Calculated properties

Crystal  Space group  System  Method  Remark  Result  lab value
monoclinic chromium(II) sulfide  -  -  r2SCAN  -  heat of formation -0.88 eV/atom  formation enthalpy -155.6 kJ/mol (monoclinic, 298 K)
8H hexagonal perovskite LiBa4Ta3O12  -  -  revPBE  -  electronic dielectric constant 4.58  -
Li2In2SiS6  Cc  using the r²SCAN-relaxed structure  G₀W₀@HSE06  -  calculated VBM–CBM gap 4.10 eV  band gap 3.61 eV
Cu3N  Pm-3m  -  MS2  -  cell volume per atom 13.4 Å^3/atom  volume 13.87 Å³/atom (diffraction)
MnP-type iridium monosilicide  -  -  PBEsol  -  heat of formation -0.73 eV/atom  formation enthalpy -134 kJ/mol, or -0.694 eV/atom (298 K)
antifluorite Li2Se  Fm-3m  -  optB88-vdW  -  cell volume per atom 17.9 Å^3/atom  volume 18.05 Å³/atom (diffraction)
hexagonal MnPtGa  P63/mmc  -  LDA  -  lattice parameter along the a axis 4.249 Å; c 5.255 Å  a = 4.331, c = 5.574 Å (300 K, neutron powder diffraction)
Ba2GdNbO6 (barium gadolinium niobate)  I4/m  -  B3LYP  -  calculated VBM–CBM gap 4.88 eV  -
ilmenite magnesium titanate  -  -  vdW-DF-cx  without LO-TO splitting  ω_max(Γ) 699 cm^-1  highest zone-centre phonon 714 cm⁻¹ (powder, 293 K, Raman spectroscopy)
Li2GeO3 (lithium metagermanate)  Cmc21  -  PBE0  -  C33 138 GPa; C44 57.2 GPa; C66 38.5 GPa  -
ZrW2O8  P213  on the r2SCAN structure  HSE06 with spin-orbit coupling  -  calculated VBM–CBM gap 5.16 eV  optical gap 4.0 eV (at an unstated temperature)
defect chalcopyrite HgIn2Te4  -  -  LDA  -  heat of formation -0.25 eV/atom  -
CuAl2-type iron digermanide  -  -  PBEsol  -  local spin moment on Fe 1.36 μB  ordered moment 1.2 μB (for Fe)
B1 sodium iodide  -  -  PBE  -  calculated VBM–CBM gap 3.58 eV  band gap 5.9 eV
orthorhombic europium(III) fluoride  -  -  RPBE  it relaxed far from the starting structure  cell volume per atom 14.9 Å^3/atom  volume 12.74 Å³/atom (diffraction)
zinc-blende aluminum antimonide  -  -  r2SCAN+rVV10  -  C33 87.2 GPa; C44 41.2 GPa; C66 41.2 GPa  C44 40.76 GPa (single crystal, 298 K)